DFT results

Compound, Symmetry, Theory, Bulk modulus [GPa], lab value
Mg3In2Cl8, P63/mmc, r²SCAN+rVV10, 26, -
monoclinic Sr2SnSe3, C2/m, r²SCAN+rVV10, 49, -
tetragonal BaCoGaGe2, I4mm, r2SCAN meta-GGA, 64, -
triclinic MnPd15Se31I, P1, r²SCAN+rVV10, 39, -
hexagonal AcI3, P-6, r²SCAN+rVV10, 12, -
ScCu3, Pmmn, r2SCAN meta-GGA, 120, -
orthorhombic Th3MnSi5, Imma, r2SCAN meta-GGA, 109, -
WC-type MoN, P-6m2, DFT (PBEsol), 380, "MoN (hexagonal delta, P63mc): bulk modulus = 335 GPa (powder, synchrotron XRD in diamond-anvil cell)"